| Compound | Space group | Theory | Result | expt. |
|---|---|---|---|---|
| Ag₂PbMgS₄ | I4̄, no. 82 | r2SCAN meta-GGA | E_form -0.53 eV per atom | - |
| gallium(III) molybdate (Ga₂Mo₃O₁₂) | Ia3̄d, no. 230 | r²SCAN+U | volumetric mass density 4.11 g/cm3; energy relative to the most stable decomposition products 69 meV atom⁻¹ | - |
| (100)-oriented NiAuSn₈ surface | C222, no. 21 | RPBE | E_ads of CH₃ (RPBE) 1.00 eV | - |
| magnesium silicon arsenide (MgSiAs₂) | Pna2₁, no. 33 | HSE06 hybrid DFT | theoretical lowest direct bandgap 2.30 eV | MgSiAs2 (I-42d): band gap 1.83 eV |